Simulation summary

ScInSb2Se6 [R3m] / BEEF-vdW / formation energy per atom: -0.66 eV per atom
Ni2CuAl3 [Cmmm], under an applied pressure of 10 GPa / HSE06 hybrid DFT (remark: without LO-TO splitting) / highest optical phonon frequency at Γ: 373 1/cm
RhCo2Al4 [R-3m] / vdW-DF2 / atomic volume: 14.6 Å³/atom
Fr2MgTe2 [Ibam] / r2SCAN meta-GGA / lowest zone-center optical phonon frequency (negative if imaginary): 31.67 1/cm / one-third of the trace of the high-frequency dielectric tensor: 4.061 / direction-averaged n(0): 2.015
Zr2RuSi2 [Immm], -1% uniaxial strain parallel to [001] / DFT (PBEsol) / lowest zone-center optical phonon frequency (negative if imaginary): 151.2 1/cm
La2CuSbS5 [Ima2] / r2SCAN meta-GGA / lowest zone-center optical phonon frequency (negative if imaginary): 22.48 1/cm
GeSi5 [P3m1] / GLLB-SC / calculated band gap E_g: 0.96 eV
monoclinic Cu2SiS3, ε_biax = +3% in the (001) plane / B3LYP / calculated band gap E_g: 2.72 eV [measured: unstrained Cu2SiS3 (Cc): band gap 2.56 eV (powder)]